crystal  symmetry  case  method  remark  top optical phonon [cm-1]  measured
Pt₄Zn₃Al  I4/mmm, #139  -  HSE06  without LO-TO splitting  305  -
Cr₅Ni₃  Cmmm, #65  -  PBEsol  without LO-TO splitting  317  -
Ba₆AlSbAs  P-6, #174  -  PET-OMat-S (machine-learned potential)  without LO-TO splitting  175  -
Hf2GeSiO8  I-4  -  SevenNet-0 (machine-learned potential)  without LO-TO splitting  804  -
CaCuF₆  C2/m, #12  -  SevenNet-0 (machine-learned potential)  without LO-TO splitting  550  -
TiFe₅  F-43m, #216  -  SevenNet-l3i5 (machine-learned potential)  without LO-TO splitting  390  -
RuCu₂Al₄  Cmmm, #65  -  MACE-MPA-0 (machine-learned potential)  without LO-TO splitting  355  -
SrLu₂HfO₆  R-3, #148  -  MACE-MPA-0+D3(BJ) (machine-learned potential)  without LO-TO splitting  680  -
Mg₂InN  R-3m, #166  -  HSE06  without LO-TO splitting  500  -
PdS₂Br₆  P-1, #2  -  SevenNet-0+D3(BJ) (machine-learned potential)  without LO-TO splitting  342  -
C₈H₄N₂Se₂  P2₁/c, #14  under 1 GPa pressure  MACE-MPA-0+D3(BJ) (machine-learned potential)  without LO-TO splitting  3152  -
LiLu₂OsO₆  P2₁/c, #14  -  SevenNet-0 (machine-learned potential)  without LO-TO splitting  670  -
CsPdO6I  P312  -  PBEsol  without LO-TO splitting  648  -
Mg₄La₄BiAs₃O₂  Amm2, #38  -  MACE-MPA-0 (machine-learned potential)  without LO-TO splitting  322  -
ordered NbMoS₃.₅Se₀.₅  P3m1, #156  -  GFN1-xTB (tight binding)  doubtful: it relaxed to a cell whose proportions differ from the given one's by over 8%; without LO-TO splitting  403  -
WMo₂TaO₈  P2/m, #10  -  PET-MAD-S 1.6 (machine-learned potential)  without LO-TO splitting  688  -
PtIr₂Si₂  P-3m1, #164  -  PET-OMat-S (machine-learned potential)  without LO-TO splitting  358  -
SnB₂ZrO₆  R-3, #148  -  MACE-MPA-0 (machine-learned potential)  without LO-TO splitting  1163  -
Mg₂SrUO₆  R-3, #148  -  r²SCAN  without LO-TO splitting  744  -
Y₄PbPTe₂  Imma, #74  -  PET-OMAD-S (machine-learned potential)  without LO-TO splitting  202  -
Pd₈Al  I4/mmm, #139  -  PBEsol  without LO-TO splitting  238  -
Lu₃NbO₇  Pnma, #62  in the La₃NbO₇ lattice  r²SCAN  without LO-TO splitting  855  -
LaFeO3  Pm-3m  -  r²SCAN  doubtful; without LO-TO splitting  632  LaFeO3 (Pnma): highest zone-centre phonon = 641.9 cm⁻¹ (powder, 80 K, Raman)
Rb₂LiCrI₆  P-3m1, #164  -  MACE-MPA-0 (machine-learned potential)  without LO-TO splitting  293  -
MgTaAg₆  P4/mmm, #123  -  HSE06  without LO-TO splitting  208  -
MgIn2  I4/mmm  +4.5% uniaxial strain along [110]  vdW-DF-cx  doubtful: the differences between the cells may be largely numerical noise or rounding; without LO-TO splitting  198  -
CH3BrClF  Pnma  -  r2SCAN+D3(BJ)  without LO-TO splitting  3198  -
Sc₂Pt₆B  Fm-3m, #225  -  MACE-MPA-0 (machine-learned potential)  without LO-TO splitting  583  -
ZnBr₃  C2, #5  -  PBEsol  without LO-TO splitting  225  -
PbS₂ (lead(IV) sulfide)  P4/nmm, #129  -  PET-OMat-S (machine-learned potential)  without LO-TO splitting  186  -
CrVNbN₃  I4mm, #107  -  SevenNet-0 (machine-learned potential)  doubtful: it relaxed to a cell whose proportions differ from the given one's by over 8%; without LO-TO splitting  716  -
Hf₄Pt₂In₅  P2/m, #10  -  PET-OMAD-S (machine-learned potential)  without LO-TO splitting  179  -